Calculated properties

PBEsol predicts that Pb5AuSc [P4/mmm] has a density of states N(E) averaged over approximately EF ± 0.2 eV of 0.597 states/eV per atom.
HSE06+D3 predicts that S [P3221] (+4.5% isotropic strain within the (11-20) plane) has a volume of 28.6 Å^3/atom. As measured, unstrained S (Fddd) has a volume of 25.76 Å³/atom (298 K, diffraction).